{"formula": "GeSe₂", "case": "2D slab, parallel-stacked bilayer, Se on top of Se", "xc": "r²SCAN+D3(BJ)", "electron affinity χ [eV]": 5.71}
{"formula": "YNi2", "sg": "Fd-3m", "xc": "GGA-PBEsol", "average volume per atom [Å³ per atom]": 14.7, "measured": "volume 15.26 Å³/atom (diffraction)"}
{"formula": "MgScAu₆", "sg": "P-6m2", "case": "1/1 SL", "xc": "MACE-MPA-0 (machine-learned potential)", "compression modulus [GPa]": 111}
{"formula": "WMoSe2S2", "sg": "P-6m2", "case": "4 + 4 superlattice", "xc": "PBE+D3(BJ)", "average volume per atom [Å³ per atom]": 18.5}
{"formula": "Ba2Sr2TeSe3", "sg": "P4mm", "case": "2 + 2 superlattice", "xc": "GGA-PBE", "average volume per atom [Å³ per atom]": 36.2}
{"formula": "Ti4Al2CN", "sg": "P-3m1", "case": "1 + 1 superlattice", "xc": "LDA", "computed Eg [eV]": 0.00}
{"formula": "SnCdSe₂", "sg": "R-3m", "xc": "PET-OMat-S (machine-learned potential)", "average volume per atom [Å³ per atom]": 25.9}
{"formula": "GeC", "case": "2D slab", "xc": "GGA-PBEsol", "electron affinity χ [eV]": 2.47}